| Formula | Symmetry | Case | Method | Remark | Calculated band gap [eV] | experiment |
|---|---|---|---|---|---|---|
| AlB2N3 | Fmm2 | - | vdW-DF-cx | - | 2.41 | - |
| wurtzite AlN | P63mc | -1.6% uniaxial strain along [0001] | HSE06 hybrid DFT | - | 5.34 | unstrained AlN (P63mc): band gap = 6.3 eV (direct) |
| FePd2LiO4 | C2/m | (010) plane strained biaxially by +1% | DFT (PBE) | - | 0.00 | - |
| Nb2TiZrN4 | C2/m | [100] axis strained by +2%, remaining dimensions unchanged | DFT (PBEsol) | - | 0.00 | - |
| carbon | Fd-3m | - | HSE06 hybrid DFT | - | 5.37 | band gap = 5.33 eV (diamond, indirect) |
| AgLuPF | R3m | - | HSE06@PBE | - | 1.18 | - |
| PbMnO3 | R3m | lattice parameters set to MnSnO3 values | DFT (PBEsol) | - | 0.00 | - |
| Zn4CdMgS6 | R3m | (11-20) plane strained biaxially by -1% | DFT-LDA | - | 1.62 | - |
| ordered Cd0.25Zn0.75Se | P3m1 | - | DFT (PBE) | - | 0.83 | Cd0.25Zn0.75Se (alloy, F-43m): band gap = 2.46 eV (film, 15 K, photoluminescence) |
| CrMnPGe | Cm | -2% uniaxial strain along [100] | DFT (PBEsol) | doubtful | 0.00 | - |
| PHF2 | P212121 | (001) plane strained biaxially by -1.5% | vdW-DF-cx | - | 2.73 | - |
| YGdO3 | P3m1 | lattice parameters set to LaYO3 values | HSE06 hybrid DFT | doubtful: the step to a band edge, which was taken from another method's bands, may not hold here | 5.21 | - |
| ordered In0.5Al0.5N | Cm | (100) plane strained biaxially by +1.2% | HSE06@PBE | - | 2.16 | In0.5Al0.5N (alloy, wurtzite, P63mc): optical gap = 2.56 eV (film, sputtered on sapphire, degenerate n-type 10^20-10^21 cm-3, Burstein-Moss shifted) |
| Ga3InTeSe3 | P3m1 | (0001)-plane biaxial strain: -2.4%, cell clamped out of plane | PBE+D3(BJ) | - | 0.76 | - |
| Cs2AgBiCl6 double perovskite | Fm-3m | - | LAK | - | 2.52 | band gap = 2.77 eV (double perovskite) |
| Ge2SiCN4O2 | P1 | - | DFT (PBEsol) | - | 3.63 | - |
| HfSeS | P3m1 | - | HSE06@PBE | - | 1.55 | - |
| CaLi4B2O6 | Pnnm | (100) plane strained biaxially by +3% | HSE06@PBE | - | 6.20 | - |
| Sn3S2Se4 | P3m1 | [1-100] axis strained by +1.5%, remaining dimensions unchanged | HSE06@PBE | - | 1.25 | - |
| Pb2ZrTiO6 | Pmm2 | +1% biaxial strain in the (001) plane, other dimensions held | LDA+U | - | 2.29 | - |
| LaNdH6 | R-3m | +1.5% biaxial strain in the (0001) plane, other dimensions held | DFT-LDA | - | 0.00 | - |
| InB5As6 | Amm2 | - | revPBE | - | 0.00 | - |
| W4S5Se3 | P3m1 | -1% biaxial strain in the (0001) plane | PBE0@PBE | - | 1.86 | - |
| AlGaO3 | R3c | +2% biaxial strain in the (11-20) plane, other dimensions held | HSE06@PBE | - | 5.24 | AlGaO3 (alloy, R-3c): band gap = 6.45 eV (film, XPS energy-loss onset) |
| ordered Ge0.2Si0.8C | Cm | - | DFT (PBE) | - | 1.43 | - |
| ordered Si0.5Ge0.25Sn0.25 | Pmma | - | DFT-LDA | - | 0.00 | - |
| LiBiO3 | R-3 | on the lattice of LiNbO3 | DFT (PBE) | - | 1.47 | unstrained LiBiO3 (Pccn): optical gap = 1.8 eV (diffuse reflectance) |
| TaHfCSi | R3m | lattice parameters set to HfWCSi values | DFT (PBEsol) | - | 0.00 | - |
| ordered InP0.5As0.5 | P-4m2 | - | GW (G0W0 from PBE) | - | 0.78 | - |
| hafnium silicate | P2 | - | HSE06 hybrid DFT | - | 6.44 | HfSiO4 (amorphous): band gap = 6.0 eV |
| cubic BTO | Pm-3m | (001)-plane biaxial strain: +1.6%, cell clamped out of plane | HSE06 hybrid DFT | - | 2.96 | unstrained BaTiO3 (Pm-3m): band gap = 3.41 eV (thermal gap from high-temperature equilibrium conductivity (above 600 C), conductivity minimum vs PO2) |
| Al2InAs3 | P3m1 | - | GW (G0W0 from LDA) | - | 1.17 | - |